Simulation summary

Compound	Space group	Case	experimental value	Theory	Remark	Result
C1 F2 Y2	P3̄m1, no. 164	-	-	r2SCAN	-	electronic permittivity by r2SCAN 6.13
Ac1 O2 Pr1 Te1	Pmmn, no. 59	-	-	r2SCAN	4f levels left out	calculated band gap 2.4 eV
Cs2 Ge5 Lu3 Zn5	P3m1, no. 156	-	-	r2SCAN	-	energy of formation -0.4 eV per atom
TaVC2	R-3m	-	-	r²SCAN, from the optical spectrum	-	plasma energy of the free electrons 4.54 eV
Be1 C2 N4 Zn1	C222, no. 21	-	-	rev-vdW-DF2	-	net moment 0.0 μB per atom
Cu1 Te1	F4̄3m, no. 216	-	-	PBEsol with the coupling to phonons	-	Sommerfeld coefficient γ 5.42 mJ/(mol K²)
ZrSi2-type HfSi₂	-	-	plasma energy 1.5 eV (Drude parameters from optical data collated by Nava et al.)	r²SCAN, from the optical spectrum	-	plasma energy of the free electrons 3.96 eV
Al1 Na1 Rb2 Sb2	Ibam, no. 72	-	-	a fit to the RPA's screening (on r²SCAN's bands)	-	inverse range of the screening 1.07 Å⁻¹
orthorhombic SrCeO₃	-	-	-	r2SCAN	or more	mean electron mass 50.00 electron masses
In1 Lu1 Na2 O4	C2/m, no. 12	-	-	HSE06	-	calculated least direct gap 4.26 eV
O4 S1 Sn1	Pnma, no. 62	-	density 4.21 g/cm³ (experimental, not X-ray)	r²SCAN+rVV10	-	density 4.31 g/cm³; energy above competing phases 54 meV/atom; cohesive energy 4.51 eV/atom
K1 Na1 Ni1 O3	C2/c, no. 15	spin-restricted	-	r²SCAN+U	-	density 3.67 g/cm³